Computed values

* rhombohedral BaCdSn19Sr3Zn3 (R3m, rhombohedral): r²SCAN+rVV10 D_calc 5.96 g/cm3, energy relative to the most stable decomposition products 55 meV/atom, E_coh per atom 3.23 eV/atom
* (100) tetragonal PSi surface (P4_2/m, tetragonal): r²SCAN work function Φ 4.87 eV
* cubic AlCoCuTa (F-43m, cubic): r²SCAN formation energy per atom -0.25 eV/atom
* orthorhombic Ag2GeTe3 (Cmc2_1, orthorhombic), temperature: 600, bands: hse06, carriers: holes, doping: 19: AMSET without the carriers' screening of phonons (r²SCAN's bands fitted to HSE06's, with spin-orbit coupling) POP share of the total hole scattering rate at 600 K (pure crystal) 85 %, 1/τ_POP (holes, pure crystal, 600 K) 34.5 per ps, AMSET electrical conductivity at 600 K for a hole concentration of 10¹⁹ cm⁻³ 93 S/cm, S (AMSET, p = 10¹⁹ cm⁻³, T = 600 K) 335 μV/K
* rhombohedral BaBiISr (R3m, rhombohedral), temperature: 900, bands: hse06, carriers: electrons, doping: 19: r²SCAN's bands fitted to HSE06's (with spin-orbit coupling) HSE06+SOC band gap of the bands used 0.94 eV
* monoclinic B2O4Sr (P2_1/c, monoclinic): r²SCAN, of the electrons alone, at long wavelengths n_max − n_min 0.012, refractive index n 1.703 [experimental value: B2O4Sr (Pbcn): refractive index 1.65 (powder, at 589 nm, middle principal value, grain immersion)]
* triclinic AlNaSn5 (P1, triclinic), temperature: 900, bands: hse06, carriers: electrons, doping: 19: strained cells' levels (r²SCAN, without spin-orbit coupling) electron DP constant 2.9 eV
* tetragonal LuS2 (P4/nmm, tetragonal): r²SCAN+rVV10 net spin moment 0.00 μB/atom
* Nd2LuGa5O12 (I-42d): r²SCAN (remark: 4f moments left out) net spin moment 0.00 μB/atom
* (010) orthorhombic HfS3Sn surface (Cmc2_1, orthorhombic): r²SCAN+rVV10 surface energy σ 0.32 J/m^2
* tetragonal Ba2O9Ta5 (P4/mmm, tetragonal): HSE06, intrinsic part, bands filled at 300 K spin-Hall conductivity (SHC) at the HSE06 level -37 ħ/e S/cm, σSH (HSE06, spin ∥ spin current) 26 ħ/e S/cm
* rutile O2Os, double counting: following, kelvin: 600, wavelength: 633: r²SCAN+DMFT at 600 K with no U on the anions, paramagnetic, from the conductivity under 0.5 eV plasma energy from the DMFT conductivity integrated up to 0.5 eV 3.94 eV